Computed values

Within TASK, aluminum arsenide (-3% uniaxial strain along [111]) is found to have a conduction-band effective mass of 0.31 m0. As measured, unstrained AlAs (F-43m) has an electron mass of 0.71 m_e (density-of-states, X minimum).
Within PBEsol, galena (PbS) in Fm-3m (started as Pmmn) is found to have a total energy with respect to the NaCl-type structure of -0.71 meV per atom.
Within PBE, TiTaNb₂C₄ in P4/mmm, tetragonal is found to have a DOS within ~0.2 eV of E_F of 0.319 states/eV per atom.
Within optB88-vdW, rock-salt strontium sulfide is found to have a calculated VBM–CBM gap of 2.83 eV. Experiment gives SrS (Fm-3m) a band gap of 4.1 eV.
D022 titanium trialuminide (at 6 GPa) was studied in PET-OMat-S (machine-learned potential), where its lowest optical phonon frequency at Γ (imaginary shown as negative) equals 220.1 cm⁻¹.
Within LDA, A15 Ta₃Au is found to have a volume of 16.8 Å³/atom. When it is measured, the volume is 17.78 Å³/atom (diffraction).
SiGe in Imm2 was studied in r²SCAN+rVV10, where its calculated lowest direct band-gap energy E_dir equals 0.496 eV.
MgCd₂S₃ in I4̄m2, tetragonal (on the lattice of MgZn2S3) was studied in PBEsol, where its ⟨d_NN⟩ equals 2.347 Å and its avg. NN distance at the Cd site (4 neighbors) equals 2.394 Å.
HgZnTe₂ in P3m1, trigonal was studied in PET-OMAD-S (machine-learned potential), where its isotropic shear modulus μ (Hill approximation) equals 15.74 GPa, its modulus of elasticity (Hill average) equals 42.10 GPa, its C11 equals 63.42 GPa, its C12 equals 35.28 GPa, its C13 equals 27.99 GPa and its C33 equals 80.31 GPa.
wurtzite zinc selenide in P6₃mc, hexagonal (at 1 GPa) was studied in PBE, where its conduction-band effective mass equals 0.10 m0. Experimentally, ZnSe (F-43m) at ambient pressure has an electron mass of 0.134 m_e (conduction band edge).
Within PBEsol, La₂Bi in I4/mmm, tetragonal is found to have a DOS within ~0.2 eV of E_F of 1.408 states/eV per atom, an isotropic shear modulus μ (Hill approximation) of 30.10 GPa, a modulus of elasticity (Hill average) of 75.94 GPa, a C11 of 81.93 GPa, a C12 of 34.77 GPa and a C13 of 34.66 GPa.
Within PBE, titanium monoselenide in P6̄m2, hexagonal is found to have a Fermi-surface average of v_F of 2.285 10⁵ m/s.
Within PET-OMAD-S (machine-learned potential), In₂AlAs₃ in Imm2, orthorhombic (remark: without LO-TO splitting) is found to have an ω_max(Γ) of 333 cm⁻¹.
Within LDA, Li₄ClF₃ in Pm3̄m, cubic (remark: doubtful: the cell and its end members may not have kept one structure) is found to have an E_mix (ref. LiCl and LiF, both Fm3̄m) of 182.9 meV per atom.
CdBeSSe in P3m1 was studied in PBEsol, where its elastic-constant Debye temperature T_D equals 290.8 K.
gold was studied in optB88-vdW, where its DOS within ~0.4 eV of E_F equals 0.318 states/eV per atom.